DFT results

Calculations on CdCl2-type cadmium(II) bromide (space group R-3m, no. 166) with DFT-LDA yield a mean electronic dielectric constant ε∞ of 4.354, a static refractive index n(0) averaged over directions of 2.087 and a Δn (ne − no) of -0.185. When it is measured, the refractive index is 1.866 (at 589 nm, least principal value).
Calculations on ordered Hg0.25Mg0.75S (space group P3m1, no. 156) with DFT (PBE) (remark: doubtful) yield a mean electronic dielectric constant ε∞ of 5.102 and a static refractive index n(0) averaged over directions of 2.259.
Calculations on cubic STO (-1.2% biaxial strain parallel to (110)) with DFT (PBEsol) yield a mean electronic dielectric constant ε∞ of 6.365. Measurements on unstrained SrTiO3 (Pm-3m) find an electronic permittivity of 6.1 (refractive index squared).
Calculations on PbF2 (lead(II) fluoride) (space group P42/mnm, no. 136) with DFT (PBEsol) yield a mean electronic dielectric constant ε∞ of 3.121, a static refractive index n(0) averaged over directions of 1.767 and a Δn (ne − no) of 0.059. Experiment gives PbF2 (phase not stated) an electronic permittivity of 3.08 and a refractive index of 1.75 (single crystal, at 1000 nm).
With DFT (PBE), we obtain for ordered Sc0.5In0.5N (space group P-3m1, no. 164) (-2.4% uniaxial deformation along [0001]) (remark: doubtful) a mean electronic dielectric constant ε∞ of 10.13 and a static refractive index n(0) averaged over directions of 3.183.
Calculations on B3Sb2As (space group Imm2, no. 44) (-0.75% biaxial strain parallel to (001)) with DFT (PBEsol) (remark: doubtful) yield a mean electronic dielectric constant ε∞ of 11.00 and a static refractive index n(0) averaged over directions of 3.316.
Calculations on Zn2STe (space group P-4m2) (-3% biaxial strain in the (001) plane, other dimensions held) with DFT (PBE) (remark: doubtful) yield a mean electronic dielectric constant ε∞ of 7.580.
With DFT (PBEsol), we obtain for O3-NaCoO2 (space group R-3m) (-4.5% uniaxial strain along [0001], other dimensions held) (remark: doubtful) a mean electronic dielectric constant ε∞ of 8.229 and a static refractive index n(0) averaged over directions of 2.869.
Calculations on zinc-blende gallium(III) phosphide with DFT (PBEsol) yield a mean electronic dielectric constant ε∞ of 10.61, a static refractive index n(0) averaged over directions of 3.257 and a Δn (ne − no) of 0.000. When it is measured, the electronic permittivity is 9.036 (300 K) and the refractive index is 3.37 (sphalerite).
With DFT-LDA, we obtain for AlBN2 (space group P-6m2, no. 187) (pressure: 1 GPa) a mean electronic dielectric constant ε∞ of 4.743.
With DFT (PBEsol), we obtain for alpha-cesium chloride (pressure: 1 GPa) a mean electronic dielectric constant ε∞ of 3.072, a static refractive index n(0) averaged over directions of 1.753 and a Δn (ne − no) of 0.000. In the lab, CsCl (Pm-3m) at ambient pressure shows an electronic permittivity of 2.67 (low temperature). In the lab, CsCl (cubic, Pm-3m) at ambient pressure shows a refractive index of 1.64 (single crystal, at 589 nm, 298 K).
With DFT (PBEsol), we obtain for Cs2Se3 (space group Cmc21, no. 36) (remark: doubtful) a mean electronic dielectric constant ε∞ of 6.263 and a static refractive index n(0) averaged over directions of 2.503.
Calculations on Y2GaInN4 (space group I-4m2) (on the lattice of Y2ScInN4) with DFT (PBE) (remark: doubtful) yield a mean electronic dielectric constant ε∞ of 10.40 and a static refractive index n(0) averaged over directions of 3.225.
With DFT (PBEsol), we obtain for Al3AsSb2 (space group Imm2, no. 44) (remark: doubtful) a mean electronic dielectric constant ε∞ of 11.60 and a static refractive index n(0) averaged over directions of 3.405.
Calculations on ordered In0.25Ga0.75Se0.25S0.75 (space group P3m1, no. 156) with PBE+D3(BJ) (remark: doubtful) yield a mean electronic dielectric constant ε∞ of 6.995.
With DFT-LDA, we obtain for rutile germania (space group P42/mnm, no. 136) (pressure: 6 GPa) a mean electronic dielectric constant ε∞ of 4.313 and a static refractive index n(0) averaged over directions of 2.077. In experiments on GeO2 (P42/mnm) at ambient pressure, the electronic permittivity is 4.4 (along c). In experiments on GeO2 (crystalline, 6-coordinated Ge, P42/mnm) at ambient pressure, the refractive index is 2.016 (at 589 nm, mean over crystal directions if anisotropic).
With DFT (PBEsol), we obtain for β-silver mercury iodide (remark: doubtful) a mean electronic dielectric constant ε∞ of 6.045 and a static refractive index n(0) averaged over directions of 2.459.
With DFT (PBEsol), we obtain for ordered In0.4Al0.6P (space group Imm2, no. 44) ((100)-plane biaxial strain: +2%, cell clamped out of plane) (remark: doubtful) a mean electronic dielectric constant ε∞ of 9.484.
Calculations on Cu2BrI (space group R3m) with DFT (PBEsol) (remark: doubtful) yield a mean electronic dielectric constant ε∞ of 6.811.
With DFT (PBEsol), we obtain for PbSnMgBr6 (space group P312, no. 149) (pressure: 2 GPa) a mean electronic dielectric constant ε∞ of 5.495 and a static refractive index n(0) averaged over directions of 2.344.
With PBE+D3(BJ), we obtain for MoSSe (space group P-6m2, no. 187) (+1.6% biaxial strain parallel to (0001)) (remark: doubtful) a mean electronic dielectric constant ε∞ of 14.02.
With DFT (PBEsol), we obtain for zinc-blende germanium carbide ((001)-plane biaxial strain: +2%, cell clamped out of plane) a mean electronic dielectric constant ε∞ of 8.261, a static refractive index n(0) averaged over directions of 2.874 and a Δn (ne − no) of -0.031.
With DFT (PBE), we obtain for zinc-blende ScN (space group F-43m) (at 4.5 GPa) a mean electronic dielectric constant ε∞ of 6.638. Experimentally, ScN (Fm-3m) has an electronic permittivity of 8.3 (film, spectroscopic ellipsometry).
Calculations on rock-salt strontia (space group Fm-3m, no. 225) with DFT (PBEsol) yield a mean electronic dielectric constant ε∞ of 3.859, a static refractive index n(0) averaged over directions of 1.964 and a Δn (ne − no) of 0.000. Measurements on it find an electronic permittivity of 3.31 (square of refractive index, labelled sodium D line) and a refractive index of 1.87 (at 589.3 nm, 293 K).